According to PBE+D3(BJ), berndtite (SnS₂) (P-3m1) (-1% biaxial strain in the (0001) plane) has a cell parameter a of 3.631 Å, a lattice constant c of 5.842 Å, a mass density of 4.551 g/cm³, an average nearest-neighbor distance of 2.573 Å, a minimum distance from S to its nearest neighbors of 2.573 Å and a d_max from S to its first coordination shell of 2.573 Å. Experiment gives unstrained SnS2 (CdI2 type, P-3m1) a = 3.646, c = 5.88 Å. Experiment gives unstrained SnS2 (P-3m1) a density of 4.3 g/cm³.
According to r²SCAN, wurtzite CdTe (at 1.5 GPa) has a cell parameter a of 4.578 Å, a lattice constant c of 7.517 Å, a mass density of 5.843 g/cm³, an average nearest-neighbor distance of 2.808 Å, a minimum distance from Te to its nearest neighbors of 2.808 Å and a d_max from Te to its first coordination shell of 2.811 Å. As measured, CdTe (wurtzite, P63mc) at ambient pressure has a = 4.57, c = 7.47 Å (298 K) and a density of 5.9 g/cm³ (300 K).
According to GGA-PBEsol, hexagonal ZnTe (P6₃mc) (+2.4% uniaxial strain along [0001]) has a cell parameter a of 4.248 Å, a lattice constant c of 7.197 Å, a mass density of 5.699 g/cm³, an average nearest-neighbor distance of 2.627 Å, a minimum distance from Zn to its nearest neighbors of 2.627 Å and a d_max from Zn to its first coordination shell of 2.658 Å. When unstrained ZnTe (hexagonal high-temperature form, P63mc) is measured, a = 4.31, c = 7.09 Å (high-temperature form, above 430 C). When unstrained ZnTe (sphalerite, F-43m) is measured, the density is 5645 kg/m³.
According to GGA-PBEsol, B1 CaO (at 8 GPa) has a cell parameter a of 4.673 Å, a mass density of 3.650 g/cm³, an average nearest-neighbor distance of 2.337 Å, a minimum distance from O to its nearest neighbors of 2.337 Å, a d_max from O to its first coordination shell of 2.337 Å and a volumetric change of -5.865 %. In the lab, CaO (Fm-3m) at ambient pressure shows a = 4.811 Å and a density of 3.3 g/cm³ (298 K).
At the GGA-PBEsol level, zinc-blende GaP shows a cell parameter a of 5.438 Å, a mass density of 4.159 g/cm³, an average nearest-neighbor distance of 2.355 Å, a minimum distance from Ga to its nearest neighbors of 2.355 Å and a d_max from Ga to its first coordination shell of 2.355 Å. Measurements on it find a = 5.45 Å (zincblende, table headed low temperature) and a density of 4.13 g/cm³ (zincblende, 300 K).
According to GGA-PBEsol, hcp Ru (P63/mmc) (at 1.5 GPa) has a cell parameter a of 2.685 Å, a lattice constant c of 4.243 Å, a mass density of 12.67 g/cm³, an average nearest-neighbor distance of 2.628 Å, a minimum distance from Ru to its nearest neighbors of 2.628 Å and a d_max from Ru to its first coordination shell of 2.685 Å. When Ru (P63/mmc) at ambient pressure is measured, the density is 12.36 g/cm³ (298 K, X-ray). When Ru (hcp, P63/mmc) at ambient pressure is measured, a = 2.7, c = 4.28 Å.
At the GGA-PBEsol level, antiperovskite K₃OI (at 6 GPa) shows a cell parameter a of 4.955 Å, a mass density of 3.551 g/cm³, an average nearest-neighbor distance of 2.683 Å, a minimum distance from I to its nearest neighbors of 3.504 Å, a d_max from I to its first coordination shell of 3.504 Å and a volumetric change of -16.79 %. When K3OI (Pm-3m) at ambient pressure is measured, a = 5.283 Å (diffraction structure determination).
According to GGA-PBEsol, C15 YPt₂ has a cell parameter a of 7.595 Å, a mass density of 14.53 g/cm³ and an average nearest-neighbor distance of 2.840 Å. Experimentally, YPt2 (Fd-3m) has a = 7.59 Å (diffraction).
According to GGA-PBEsol, Cs2AgBiCl6 double perovskite (Fm-3m) has a cell parameter a of 10.67 Å, a mass density of 4.344 g/cm³, an average nearest-neighbor distance of 2.873 Å, a minimum distance from Cs to its nearest neighbors of 3.774 Å and a d_max from Cs to its first coordination shell of 3.774 Å. Measurements on it find a = 10.793 Å (cubic double perovskite, single crystal, 298 K, single-crystal X-ray diffraction).
According to GGA-PBEsol, 1T-LiTiS2 (P-3m1) has a cell parameter a of 3.383 Å, a lattice constant c of 6.156 Å, a mass density of 3.237 g/cm³ and an average nearest-neighbor distance of 2.465 Å. When it is measured, a = 3.455, c = 6.195 Å.
According to GGA-PBEsol, B1 LaSe has a cell parameter a of 6.019 Å, a mass density of 6.637 g/cm³ and an average nearest-neighbor distance of 3.009 Å. Experiment gives LaSe (Fm-3m) a = 6.06 Å (rock-salt).
According to GGA-PBEsol, YNi2 (Fd-3m) has a cell parameter a of 7.068 Å, a mass density of 7.761 g/cm³ and an average nearest-neighbor distance of 2.643 Å. As measured, it has a = 7.154 Å (diffraction).
At the GGA-PBEsol level, c-BAs (at 3 GPa) shows a cell parameter a of 4.748 Å, a mass density of 5.319 g/cm³, an average nearest-neighbor distance of 2.056 Å, a minimum distance from As to its nearest neighbors of 2.056 Å, a d_max from As to its first coordination shell of 2.056 Å and a volumetric change of -2.017 %. In experiments on BAs (F-43m) at ambient pressure, a = 4.777 Å. In experiments on BAs (zincblende, F-43m) at ambient pressure, the density is 5.22 g/cm³ (300 K).
At the r²SCAN level, KO3Br (R3m) (at 3 GPa) shows a cell parameter a of 5.835 Å, a mass density of 3.642 g/cm³, an average nearest-neighbor distance of 1.908 Å, a minimum distance from K to its nearest neighbors of 2.852 Å, a d_max from K to its first coordination shell of 2.952 Å and a volumetric change of -9.280 %. In the lab, KO3Br (KO3Br type, R3m) at ambient pressure shows a = 6.015, c = 8.142 Å. In the lab, KO3Br (R3m) at ambient pressure shows a density of 3.25 g/cm³.
According to GGA-PBEsol, MgAgAs-type HfNiSn has a cell parameter a of 6.034 Å, a mass density of 10.76 g/cm³ and an average nearest-neighbor distance of 2.613 Å. In the lab, it shows a = 6.08 Å (half-Heusler, synchrotron powder XRD) and a density of 10.5 g/cm³ (AgAsMg type, powder, X-ray density).
At the GGA-PBEsol level, shandite-type Ni₃Sn₂S₂ (R-3m) shows a cell parameter a of 5.424 Å, a lattice constant c of 13.03 Å, a mass density of 7.168 g/cm³ and an average nearest-neighbor distance of 2.315 Å. Experiment gives it a = 5.464, c = 13.196 Å (diffraction) and a density of 6.97 g/cm³ (rhombohedral, calculated from X-ray cell).
At the GGA-PBEsol level, rock-salt BaSe (at 2 GPa) shows a cell parameter a of 6.460 Å, a mass density of 5.329 g/cm³, an average nearest-neighbor distance of 3.230 Å, a minimum distance from Se to its nearest neighbors of 3.230 Å, a d_max from Se to its first coordination shell of 3.230 Å and a volumetric change of -4.387 %. Measurements on BaSe (B1, Fm-3m) at ambient pressure find a density of 5.02 g/cm³. Measurements on BaSe (Fm-3m) at ambient pressure find a = 6.6 Å.
At the GGA-PBEsol level, SrMg₂Sb₂ (P-3m1) (-1% biaxial strain in the (0001) plane) shows a cell parameter a of 4.655 Å, a lattice constant c of 7.809 Å, a mass density of 4.303 g/cm³, an average nearest-neighbor distance of 2.943 Å, a minimum distance from Sr to its nearest neighbors of 3.342 Å and a d_max from Sr to its first coordination shell of 3.342 Å. Experiment gives unstrained SrMg2Sb2 (Al2CaSi2 type, P-3m1) a density of 4.2 g/cm³ (X-ray density). Experiment gives unstrained SrMg2Sb2 (P-3m1) a = 4.701, c = 7.822 Å (polycrystal, powder X-ray diffraction).
According to GGA-PBEsol, δ-HAlO₂ (Pmn2₁) (-1.5% biaxial strain in the (001) plane) has a cell parameter a of 2.794 Å, a b lattice parameter of 4.121 Å, a lattice constant c of 4.727 Å, a mass density of 3.661 g/cm³, an average nearest-neighbor distance of 1.350 Å and a minimum distance from Al to its nearest neighbors of 1.869 Å. Measurements on HAlO2 (Pmn21) find a = 2.83 Å (single crystal, 295 K, single-crystal X-ray diffraction, on the paper's own axes). Measurements on unstrained HAlO2 (δ, Pmn21) find a density of 3.533 g/cm³.
At the GGA-PBEsol level, NbMo₃ (Cmmm) shows a cell parameter a of 3.159 Å, a b lattice parameter of 4.480 Å, a lattice constant c of 8.938 Å, a mass density of 9.997 g/cm³ and an average nearest-neighbor distance of 2.703 Å.
At the GGA-PBEsol level, HfSiC₂ (P3m1) (-2.4% uniaxial strain along [1-100]) shows a cell parameter a of 3.308 Å, a lattice constant c of 5.374 Å, a mass density of 7.412 g/cm³, an average nearest-neighbor distance of 1.935 Å, a minimum distance from Si to its nearest neighbors of 1.852 Å and a d_max from Si to its first coordination shell of 2.003 Å.
At the GGA-PBEsol level, wurtzite InN (P63mc) (+3.6% uniaxial strain along [11-20]) shows a cell parameter a of 3.525 Å, a lattice constant c of 5.652 Å, a mass density of 6.868 g/cm³, an average nearest-neighbor distance of 2.159 Å, a minimum distance from In to its nearest neighbors of 2.159 Å and a d_max from In to its first coordination shell of 2.167 Å. Measurements on unstrained InN (wurtzite, P63mc) find a = 3.54, c = 5.74 Å and a density of 6810 kg/m³ (300 K).
At the GGA-PBEsol level, TiAl (P-6m2) shows a cell parameter a of 2.849 Å, a lattice constant c of 4.615 Å, a mass density of 3.832 g/cm³ and an average nearest-neighbor distance of 2.834 Å. In experiments on TiAl (P4/mmm), the density is 3.91 g/cm³.
According to GGA-PBEsol, TiW₂CN₂ (P-6m2) has a cell parameter a of 2.866 Å, a lattice constant c of 8.368 Å, a mass density of 12.71 g/cm³ and an average nearest-neighbor distance of 2.153 Å.
According to GGA-PBEsol, rock-salt CaTe has a cell parameter a of 6.292 Å, a mass density of 4.472 g/cm³, an average nearest-neighbor distance of 3.146 Å, a minimum distance from Ca to its nearest neighbors of 3.146 Å and a d_max from Ca to its first coordination shell of 3.146 Å. In the lab, it shows a = 6.358 Å (cubic) and a density of 4.33 g/cm³ (B1).
At the GGA-PBEsol level, PbFCl-type LaSF (-1.5% biaxial strain in the (001) plane) shows a cell parameter a of 3.941 Å, a lattice constant c of 7.008 Å, a mass density of 5.795 g/cm³, an average nearest-neighbor distance of 2.670 Å, a minimum distance from F to its nearest neighbors of 2.547 Å and a d_max from F to its first coordination shell of 3.161 Å. Experiment gives unstrained LaSF (PbFCl type, P4/nmm) a = 4.04 Å (X-ray powder diffraction). Experiment gives unstrained LaSF (tetragonal PbFCl type, P4/nmm) a density of 5.54 g/cm³ (X-ray density).
At the GGA-PBEsol level, YScIn2N4 (R3m) shows a cell parameter a of 3.314 Å, a lattice constant c of 31.92 Å, a mass density of 6.886 g/cm³ and an average nearest-neighbor distance of 2.310 Å.
According to GGA-PBEsol, AgAl₅ (P2/m) has a cell parameter a of 4.776 Å, a b lattice parameter of 2.894 Å, a lattice constant c of 7.077 Å, a mass density of 4.123 g/cm³, an average nearest-neighbor distance of 2.786 Å and a conventional-cell β of 91.13 degrees.
At the GGA-PBEsol level, B4 MgSe shows a cell parameter a of 4.220 Å, a lattice constant c of 6.782 Å, a mass density of 3.280 g/cm³, an average nearest-neighbor distance of 2.569 Å, a minimum distance from Se to its nearest neighbors of 2.569 Å and a d_max from Se to its first coordination shell of 2.576 Å. When MgSe (P63mc) is measured, a = 4.145, c = 6.723 Å (hexagonal). When MgSe (cubic) is measured, the density is 4.2 g/cm³.
At the GGA-PBEsol level, cubic InP (F-43m) (-1% uniaxial strain along [111]) shows a cell parameter a of 5.864 Å, a mass density of 4.804 g/cm³, an average nearest-neighbor distance of 2.533 Å, a minimum distance from P to its nearest neighbors of 2.533 Å, a d_max from P to its first coordination shell of 2.541 Å and an average strain perpendicular to the loading direction of 0.240 %. Experiment gives unstrained InP (F-43m) a = 5.869 Å (298 K) and a density of 4.79 g/cm³ (theoretical density).
At the GGA-PBEsol level, Ti2CS (P63/mmc) shows a cell parameter a of 3.165 Å, a lattice constant c of 11.15 Å, a mass density of 4.802 g/cm³ and an average nearest-neighbor distance of 2.224 Å. As measured, Ti2CS (P63/mmc) has a = 3.216, c = 11.22 Å (211 MAX phase) and a density of 4.62 g/cm³ (theoretical density from lattice parameters).
At the GGA-PBEsol level, zinc-blende CdS (F-43m) shows a cell parameter a of 5.833 Å, a mass density of 4.836 g/cm³, an average nearest-neighbor distance of 2.526 Å, a minimum distance from Cd to its nearest neighbors of 2.526 Å and a d_max from Cd to its first coordination shell of 2.526 Å. Experiment gives CdS (F-43m) a = 5.818 Å (β (cubic)) and a density of 4.82 g/cm³ (cubic).